Computed values

When Fe2Mn5Ni7 (No. 123) (+2.4% biaxial strain in the (001) plane) is calculated with SevenNet-l3i5 (machine-learned potential), the E(ε) − E(0) is 6.023 meV/atom and the mean biaxial stress (tension positive) is 3.470 GPa.
When AgAl2Au4Cu (No. 166) is calculated with DFT (PBEsol), the unit cell dimension a is 4.443 Å, the lattice parameter c is 21.91 Å, the density ρ is 13.48 g/cm3 and the mean nearest-neighbour distance is 2.653 Å.
We ran PET-OMat-S (machine-learned potential) on NOV4 (No. 109) and found that its C44 is 107.1 GPa, its Poisson's ratio ν_H in the Hill approximation is 0.152, its polycrystalline longitudinal sound velocity is 6.975 km/s, its aggregate shear-wave velocity V_S is 4.467 km/s and its Debye characteristic temperature from elastic data is 636.3 K.
When C3H20Cl2N2O5Pt (P-1) is calculated with HSE06+D3(BJ) (remark: doubtful: the cell isn't fully relaxed), the calculated bandgap is 3.7 eV.
We ran SevenNet-l3i5 (machine-learned potential) on F5In2Pd (No. 123) and found that its frequency of the lowest Γ-point optical mode (negative values denote imaginary frequencies) is -98.76 cm-1.
In experiments on C9H8INO2S (P-1), a = 4.313, b = 9.435, c = 13.821 Å (298 K, on the paper's own axes). We ran r2SCAN+D3(BJ) on C9H8INO2S (No. 2) (at 3 GPa) and found that its unit cell dimension a is 4.019 Å, its lattice parameter b is 8.782 Å, its lattice parameter c is 13.01 Å, its density ρ is 2.374 g/cm3, its mean nearest-neighbour distance is 1.241 Å and its shortest bond length from H to its first coordination sphere is 1.084 Å.
When NiRuSb2Ti2 (No. 122) is calculated with vdW-DF3-opt1, the hole eff. mass (directional harmonic avg.) is 0.764 m₀.
When RaPdCl6 (R-3m) is calculated with r2SCANh, the calculated bandgap is 1.7 eV.